formula, symmetry, method, shear modulus μ [GPa], E [GPa], Poisson coefficient, calculated density [g/cc], bulk modulus −V(∂P/∂V) [GPa], universal elastic anisotropy index, expt.
Au2SnAs, R-3m, r²SCAN, 20.4, 57.0, 0.40, 11.5, 95.1, 6.7, -
Hf3Ni8Ga, R3m, r²SCAN, 79.7, 210, 0.32, 11.4, 191, 0.23, -
LaSnGe, Cmcm, r²SCAN, 15.8, 43.4, 0.37, 6.74, 56.4, 6.5, -
K8PuO6, R-3, r2SCAN+rVV10, 6.0, 16.2, 0.36, 2.96, 17.4, 29, -
BaCaMgSbAs, Cmc2_1, r2SCAN+rVV10, 28.0, 68.8, 0.23, 4.34, 41.7, 0.19, -
LiAgV2O4F4, P2/c, r²SCAN, 27.4, 72.1, 0.32, 4.33, 62.7, 0.77, -
La2FeN3, Immm, r²SCAN, 84.3, 214, 0.27, 6.96, 156, 0.07, -
Na2Ba6Nb2O9(PO4)2, P-3m1, r²SCAN, 49.6, 126, 0.27, 5.40, 89.0, 0.17, -
Al4GeO8, C2/m, r²SCAN, 109, 276, 0.26, 3.99, 185, 0.52, Al4GeO8 (phase not stated): density = 3.63 g/cm³
Rb3Y3PaSe8, R-3m, r2SCAN+rVV10, 21.5, 53.4, 0.24, 4.76, 34.1, 0.64, -
AgV4Te8, F-43m, r2SCAN+rVV10, 18.2, 48.9, 0.34, 6.53, 51.8, 0.02, -
La6RuIr2Pd, R3, r²SCAN, 17.9, 48.1, 0.34, 7.88, 51.3, 0.20, -
CuZnAs2O7, P2_1/c, r²SCAN, 41.7, 111, 0.33, 4.89, 95.9, 1.1, -
MgTi2CoIr2Ga2, P-4m2, r²SCAN, 73.5, 194, 0.32, 10.2, 177, 2.0, -
LaY2Ag3, P4/mmm, r²SCAN, 23.8, 63.8, 0.34, 7.08, 65.7, 0.41, -
Pd3Tl2Se2, R-3m, r²SCAN, 18.3, 49.4, 0.35, 9.88, 52.6, 0.36, -
Ca2NiCoN2, Pmmm, r²SCAN, 58.7, 150, 0.28, 4.23, 107, 1.4, -
Ba3Ca2Mg3, Immm, r²SCAN, 10.1, 25.0, 0.24, 2.75, 15.8, 1.8, -
CrNi12Ge3, P4/mmm, r²SCAN, 93.4, 244, 0.31, 9.20, 211, 0.59, -
BaVOF4, Fdd2, r2SCAN+U, 24.6, 64.0, 0.30, 4.65, 53.1, 0.23, -
SrAuSi, P-6m2, r²SCAN, 31.6, 82.0, 0.30, 7.06, 64.2, 0.28, -
SrMn7O12, Im-3, r2SCAN+U, 81.9, 216, 0.32, 5.39, 197, 0.01, -
Ni2MnGa, I4/mmm, r²SCAN, 69.3, 183, 0.32, 8.38, 165, 3.6, "Ni2MnGa (Fm-3m): density = 8.13 g/cm³ (single crystal), bulk modulus = 133 GPa"
SmAuSn, P6_3mc, r²SCAN, 46.1, 117, 0.27, 10.6, 82.3, 0.23, -